Relaxed structures from a DFT study of Hf on In's site in InP (F-43m)

They can include metastable forms and reference structures, such as a clean host or a free molecule. Learned potentials proposed many of the starting structures, and made any amorphous part.

A periodic cell (HfIn26P27, charge -2, net moment 3 μB), relaxed in HSE06:
54
Lattice="-8.8286 0 8.8286 0 8.8286 8.8286 -8.8286 8.8286 0" pbc="T T T"
In -5.907 8.827 2.926
P -4.423 4.401 4.407
P -7.37 7.337 4.394
P -10.314 10.289 4.388
In -5.894 5.892 5.881
In -8.839 8.825 5.856
In -2.939 8.808 5.886
In -11.786 11.745 5.876
In -8.799 14.708 5.922
P -7.36 4.405 7.347
P -10.316 7.353 7.344
P -13.276 10.289 7.345
P -7.36 10.283 7.345
P -10.315 13.216 7.344
P -4.403 7.328 7.364
Hf -8.865 0.092 8.794
In -8.84 5.882 8.818
In -11.805 8.826 8.819
In -5.874 8.824 8.82
In -8.836 11.764 8.822
In -5.934 14.714 8.792
In -14.725 11.762 8.854
In -11.73 14.711 8.862
P -10.202 16.218 10.204
P -10.311 4.405 10.299
P -13.269 7.337 10.287
P -7.36 7.35 10.297
P -16.204 10.278 10.287
P -10.315 10.283 10.296
P -4.398 10.281 10.3
P -13.249 13.238 10.296
P -7.357 13.218 10.3
In -8.862 14.711 11.732
In -11.721 17.583 11.715
In -11.781 5.891 11.762
In -8.839 8.824 11.781
In -5.889 11.741 11.765
In -17.636 11.762 11.766
In -11.792 11.762 11.78
In -14.706 14.709 11.78
P -10.295 7.328 13.25
P -13.246 10.271 13.241
P -16.186 13.237 13.235
P -10.322 13.243 13.231
P -13.254 16.22 13.233
P -7.358 10.283 13.254
In -14.707 11.761 14.695
In -8.855 11.779 14.689
In -11.8 14.71 14.689
In -14.776 17.584 14.762
P -10.337 10.326 16.145
P -13.257 13.244 16.169
P -16.29 16.219 16.278
In -11.794 11.779 17.629
